When Re2CoOs4Ir (space group Amm2) is calculated with r2SCAN, the ΔEf is -0.07 eV atom⁻¹. When Cs3Cu2O5 (space group C2/m) is calculated with r2SCAN, the calculated lowest direct bandgap is 0.94 eV. When CsGaO2 (space group P2_12_12_1) is calculated with PBEsol, the density ρ is 5.59 g/cm^3. We ran r2SCAN+rVV10 on Ti2RuCuP2 (space group P-4m2) and found that its density ρ is 6.63 g/cm^3, its energy above the lowest-energy combination of other phases is 134 meV atom⁻¹, its cohesive energy (E_coh) is 5.50 eV atom⁻¹ and its total DOS at the Fermi energy is 0.73 per eV per atom. We ran r2SCAN on the (01-11) face of ScMgIn (space group P3m1) and found that its surface energy γ is 1.07 J/m². When K4Mn7As6 (space group P-4m2) is calculated with r2SCAN, the ΔEf is -0.60 eV atom⁻¹. We ran r2SCAN on Rh3PbB (space group Pm-3m) and found that its ΔEf is -0.23 eV atom⁻¹. We ran PBE on MgCu2-type BaPd2 and found that its volume per atom is 22.0 Å³/atom. We ran PBE on Sr2Sb2O2Se3 (space group C2/m) and found that its magnetization M is 0.00 μB per atom. When K3Mo2Cl9 (space group R3) is calculated with r2SCAN+U, the magnetization M is 0.00 μB per atom. We ran r2SCAN on TmAg4Al (space group Cmc2_1) and found that its density ρ is 9.42 g/cm^3 and its total DOS at the Fermi energy is 0.166 per eV per atom. We ran PBE on Ca3Mg (space group Pm-3m) and found that its volume per atom is 36.5 Å³/atom. We ran PBE on CsRbAu2 (space group P4/mmm) and found that its ΔEf is -0.30 eV atom⁻¹. We ran r2SCAN+U on CuMnVO5 (space group C2/c) and found that its magnetization M is 0.00 μB per atom. We ran HSE06 on ordered CsI0.5Br0.5 (space group R-3m) and found that its calculated lowest direct bandgap is 4.86 eV, its density ρ is 3.57 g/cm^3 and its energy above the lowest-energy combination of other phases is 4 meV atom⁻¹. When CaMnSi2O6 (space group C2) is calculated with r2SCAN+U, the volume per atom is 12.0 Å³/atom. Experiment gives CaMnSi2O6 (C2/c) a volume of 11.65 Å³/atom (diffraction).